r²SCAN predicts that Ba2CoSbO6 (C2/m) has a density of 6.62 g/cm³, an energy above competing phases of -17 meV/atom and a cohesive energy of 5.06 eV/atom. r2SCAN+rVV10 gives Mg3Ba3Sb4 (I-43d) a net moment of 0.00 μB/atom. PBE predicts that K2ReF6 (P-3m1) has a theoretical band gap of 1.81 eV. HSE06 gives Ti2Lu2O5Se2 (I4/mmm) a volume of 15.4 Å³/atom. r2SCAN+rVV10 predicts that CrCuTeSe (P3m1) has a largest atomic moment of 3.13 μB, a magnetisation of 0.45 T, a size of the spin polarisation at Fermi level of 88 % and a lead of parallel spins over the best other order of 2 meV per magnetic atom. r²SCAN gives LiMnF3 (R32) a volume of 11.2 Å³/atom. r2SCAN+rVV10 predicts that GdNa2Cl5 (Pnma) has an energy of formation of -2.41 eV/atom. PBE gives Pd11Mn3 (Cmmm) an energy of formation of -0.19 eV/atom. PBE predicts that omega-tungsten diboride has a bulk modulus of 322 GPa. Experiment gives it a bulk modulus of 349 GPa (powder, ultrasonic). r²SCAN gives CuSi4P3 (Cc) a theoretical band gap of 0.39 eV. r2SCAN+rVV10 predicts that sodium triborate (NaB3O5) (P2_1) has a volume of 9.2 Å³/atom. Experimentally, NaB3O5 (P21/c) has a volume of 11.12 Å³/atom (diffraction). r2SCAN+U+rVV10 gives CsFe2Cl7 (I4/mmm) a largest atomic moment of 3.85 μB, a magnetisation of 0.00 T and a lead of parallel spins over the best other order of -141 meV per magnetic atom. PBEsol gives YCa2AgSe4 (I4/mmm) a theoretical least direct gap of 1.94 eV. r²SCAN gives PtHfGe (Pnma) a density of 14.71 g/cm³, an energy above competing phases of 108 meV/atom, a cohesive energy of 6.27 eV/atom and a states at Fermi level of 0.05 per eV per atom. r2SCAN+rVV10 predicts that BiLuSe3 (Pnma) has a net moment of 0.00 μB/atom. r²SCAN gives Al2BeC2 (P-3m1) a net moment of 0.00 μB/atom. r²SCAN gives Ni2ThSi (P6_3/mmc) an energy of formation of -0.68 eV/atom. r²SCAN predicts that BaRaPo2 (R-3m) has a volume of 48.7 Å³/atom. r²SCAN gives ThV2O6 (P4/mmm) a density of 6.57 g/cm³, an energy above competing phases of 69 meV/atom, a cohesive energy of 6.68 eV/atom and a states at Fermi level of 0.47 per eV per atom. r²SCAN gives AlZnTa (Imma) a theoretical band gap of 0.00 eV. r²SCAN predicts that Mo2BP (P6_3/mmc) has a volume of 12.9 Å³/atom. PBE0 predicts that hafnia (HfO2) (Pmn2_1) has a net moment of 0.00 μB/atom. r2SCAN+U predicts that CrReF6 (P-1) has a density of 5.39 g/cm³ and an energy above competing phases of 128 meV/atom. r2SCAN+rVV10 gives PbFCl-type europium fluorobromide a shear modulus of 27 GPa and a Young's modulus of 68 GPa. r2SCAN+rVV10 gives Fr2Ac3SbPo4 (R-3m) a volume of 46.8 Å³/atom. an optimally tuned hybrid with spin-orbit coupling predicts that Ag2HgS2 (C2/m) has a theoretical band gap of 1.35 eV. GW (G0W0@r2SCAN) gives InNaS2 (R-3m) a theoretical band gap of 3.29 eV. In experiments on it, the band gap is 2.3 eV. r²SCAN gives Co4Fe3Si (I4/mmm) an energy of formation of -0.30 eV/atom. HSE06 predicts that Li3NbTe4 (P-43m) has a theoretical band gap of 2.17 eV. HSE06 gives potassium lithium sulfate (KLiSO4) (P6_3) a theoretical least direct gap of 7.36 eV. r²SCAN gives ZrSm2S5 (Pnma) a volume of 21.1 Å³/atom. r2SCAN+rVV10 gives TlHgSi5As3 (P3m1) a density of 5.36 g/cm³, an energy above competing phases of 92 meV/atom, a cohesive energy of 3.62 eV/atom and a states at Fermi level of 0.11 per eV per atom.